Simulation summary

magnesium germanium nitride (MgGeN$_2$) in P3m1, #156, in the MgSiN$_2$ lattice
functional: SevenNet-l3i5 (machine-learned potential)
bulk modulus: 192 GPa

GaVSi2 in R3m
functional: DFT-LDA
volume: 14.1 Å³/atom

TaNbSb2 in Imm2
functional: DFT (PBE)
formation energy: -0.05 eV/atom

ordered Ga$_{0.5}$Al$_{0.5}$Sb in R3m, #160
functional: rSCAN
volume: 29.2 Å³/atom

TlBi in P4/mmm
functional: PBE+D3(BJ)
volume: 30.5 Å³/atom

Ti2MoN3 in I4/mmm
functional: DFT (PBE)
density of states within about 0.2 eV of the Fermi level: 0.557 states/eV per atom

Cu3Au-type HfRh$_3$, ε$_{biax}$ = -2.4% in the (001) plane
functional: AM05
volume: 14.3 Å³/atom
measured: unstrained HfRh3 (Pm-3m): volume = 14.96 Å³/atom (diffraction)

gallium aluminum phosphide GaAl$_6$P$_7$ in R3m, #160
functional: GFN1-xTB (tight binding)
elastic constant C44: 33.61 GPa

AlTaO4 in Pbcn, +0.5% biaxial strain in the (001) plane
functional: DFT-LDA
hole mass (harmonic mean over directions): 1.418 m_e

Li$_{13}$Sn$_5$ intermetallic in P$\bar{3}$m1, #164, -1.6% uniaxial strain parallel to [1$\bar{1}$00]
functional: DFT (PBEsol)
volume: 17.3 Å³/atom
measured: unstrained Li13Sn5 (P-3m1): volume = 18.20 Å³/atom (diffraction)

Cd$_4$SnS$_3$Te$_2$ in I4mm, #107, 1.5 GPa
functional: revPBE
density of states within about 0.2 eV of the Fermi level: 0.161 states/eV per atom

Si$_2$CGe in Cm, #8, -1.2% uniaxial strain parallel to [100]
functional: DFT-LDA
density of states within about 0.4 eV of the Fermi level: 0.131 states/eV per atom
energy relative to the unstrained cell: 1.485 meV/atom
uniaxial stress, positive in tension: -2.699 GPa

half-Heusler ScPtSb
functional: DFT (PBEsol)
lowest optical phonon at the zone centre (negative if imaginary): 159.1 cm⁻¹

ordered TiSi$_{0.5}$Ge$_{0.5}$ in Pmma, #51, ε$_{biax}$ = +1% in the (010) plane
functional: DFT (r2SCAN)
longest distance from Ge to its first shell of neighbours: 2.616 Å
strain normal to the (010) plane: -1.092 %

scandium gallium niobium oxide ScGaNb$_2$O$_8$ in C222, #21
functional: WC
remark: doubtful
mean electron effective mass: 0.47 m_e

ordered Cd$_{0.5}$Zn$_{0.5}$As$_2$ in F222, #22
functional: PET-OMat-S (machine-learned potential)
volume: 24.5 Å³/atom